chalcopyrite zinc silicon diarsenide, -2.4% biaxial strain in the (110) plane / r2SCAN / calculated band gap Eg 1.10 eV [lab value: unstrained ZnSiAs2 (chalcopyrite, I-42d): band gap = 1.7 eV (300 K, direct)]
trigonal Pb2In2S3Po2 [P-3m1, trigonal] / r2SCAN+rVV10 (remark: doubtful: the gap is so narrow that the bands may be crossed or inverted) / calculated band gap Eg 0.05 eV
KYbSe2 [P63/mmc] / ωB97X (remark: 4f levels left out) / calculated band gap Eg 7.35 eV
YNbO4 [P-4m2] / WC / calculated band gap Eg 1.58 eV [lab value: YNbO4 (monoclinic fergusonite, C2/c): band gap = 4.56 eV (powder, 300 K, diffuse reflectance)]
triclinic C12H10As2Te2 [P1, triclinic] / MN15 / calculated band gap Eg 3.01 eV
rhombohedral CrCoF6 [R-3, rhombohedral] / LDA / calculated band gap Eg 0.00 eV
rhombohedral ZnGaSbS [R3m, rhombohedral] / WC / calculated band gap Eg 0.00 eV
trigonal ordered Ta0.5Nb0.5WCo4 [P3m1, trigonal], -1.5% uniaxial strain along [1-100] / HISS+SOC / calculated band gap Eg 0.00 eV
trigonal Tm2O2Se (thulium oxide selenide) [P-3m1, trigonal], on the lattice of Tm2O2S / SCAN+rVV10 (remark: doubtful: the gap is so narrow that the bands may be crossed or inverted) / calculated band gap Eg 0.12 eV
rhombohedral Po (polonium) [R-3m, rhombohedral] / HSE06 / calculated band gap Eg 0.00 eV [lab value: band gap = 0 eV (β, simple rhombohedral, metallic, no gap)]
tetragonal Cu2MgGeSe4 [I-4, tetragonal] / SG4 / calculated band gap Eg 0.19 eV
trigonal ordered Rb0.5K0.5PbP [P3m1, trigonal], on the lattice of RbKPb2As2 / HSE06 / calculated band gap Eg 0.78 eV